DFT results

Ta3WC2N2 (No. 8), -2.4% (100) biaxial strain
functional: GGA-PBEsol
calculated electronic band gap: 0.00 eV

PbSnO3 (No. 99), at the lattice parameters of PbTiO3
functional: HSE
calculated electronic band gap: 3.38 eV
lab value: unstrained PbSnO3 (Fd-3m): band gap 2.8 eV (powder, UV-vis diffuse reflectance)

Cd2SeTe (No. 156), uniaxially strained by -3% along [1-100], zero transverse strain
functional: HSE
calculated electronic band gap: 0.74 eV

tetragonal BaTiO3, uniaxially strained by -4.5% along [001], zero transverse strain
functional: GW (G₀W₀@LDA)
calculated electronic band gap: 3.31 eV
lab value: unstrained BaTiO3 (P4mm): band gap 3.4 eV

BaSrZr2O6 (No. 123)
functional: PBE0
calculated electronic band gap: 5.52 eV

LiPt2Sn (Fm-3m)
functional: r²SCAN
calculated electronic band gap: 0.00 eV

rock-salt ZnO (Fm-3m)
functional: HSE06@PBE
calculated electronic band gap: 2.58 eV
lab value: ZnO (phase not stated): band gap 3.35 eV (bulk literature value)

Mg5ZnO6 (No. 12)
functional: DFT-LDA
calculated electronic band gap: 3.53 eV

Sb2Se3 (No. 62)
functional: PBEsol+D3(BJ)
calculated electronic band gap: 0.72 eV
lab value: band gap 1.2 eV (300 K)

PbSnSb2 (No. 160), external pressure of 3 GPa
functional: HSE
calculated electronic band gap: 0.00 eV

Ta4CN (No. 157)
functional: GGA-PBE
calculated electronic band gap: 0.00 eV

KBiTi2O6 (No. 225), external pressure of 4 GPa
functional: HSE06+D3(BJ)-ATM
calculated electronic band gap: 2.94 eV
lab value: K0.5Bi0.5TiO3 (alloy, P4mm) at ambient pressure: optical gap 3.01 eV (ceramic, direct, UV-visible)

Rb4Cl3Br (No. 47)
functional: r²SCAN
calculated electronic band gap: 5.68 eV

KNaMg2As2 (No. 99)
functional: GGA-PBE
calculated electronic band gap: 0.90 eV

SbGaS3 (R3c), at 0.5 GPa
functional: HSE06@PBE
calculated electronic band gap: 1.21 eV

TiSn3Se8 (No. 10)
functional: GGA-PBE
calculated electronic band gap: 0.00 eV

GaAlNP (No. 156), applied [11-20]–[1-100] shear of +3%
functional: GGA-PBE
calculated electronic band gap: 0.00 eV

Sn2S3Se (No. 11)
functional: PBE0@PBE
calculated electronic band gap: 2.19 eV

Sc2GaN3 (No. 71)
functional: revPBE
calculated electronic band gap: 0.92 eV

MoO3-II
functional: DFT-LDA
calculated electronic band gap: 1.29 eV
lab value: MoO3 (Pnma): band gap 2.9 eV (crystalline)

beta-GaAlO3 (No. 12)
functional: HSE06@PBE
calculated electronic band gap: 4.76 eV
lab value: GaAlO3 (alloy, R-3c): band gap 6.45 eV (film, XPS energy-loss onset)

Ti3V3C4 (No. 156)
functional: r²SCAN
calculated electronic band gap: 0.00 eV

MoPtSe2Te2, sheet, at the lattice parameters of ZrPtSe2Te2
functional: HSE
calculated electronic band gap: 0.00 eV

Na4Br3Cl (Pm-3m)
functional: HSEsol
calculated electronic band gap: 5.36 eV